Simulation summary

Compound; Space group; System; Theory; Volume [Å³/atom]; observed
Cr3Fe3GaBi; Pm; -; PET-OMat-S (machine-learned potential); 14.1; -
Ta3NbWMo3; Cmm2; +1% biaxial strain parallel to (001); PBE; 17.0; -
ZrGe3O8; Cmmm; -; SevenNet-0 (machine-learned potential); 10.7; -
NbW2MoSe8; P3m1; at 4 gigapascals; rev-vdW-DF2; 19.5; -
CaV2O6 (calcium metavanadate); C2/m; +0.5% [001] uniaxial strain; PBEsol; 14.6; -
orthorhombic tridymite (SiO2); C2221; -0.5% uniaxial strain along [100]; BKS (force field); 14.7; unstrained SiO2 (C2221): volume = 15.08 Å³/atom (diffraction)
IrCo3; Cmc21; +1.6% biaxial strain parallel to (001); PET-OMat-S (machine-learned potential); 12.2; -
Al4HfZrC5; R3m; -3% biaxial strain in the (0001) plane; r²SCAN; 11.3; -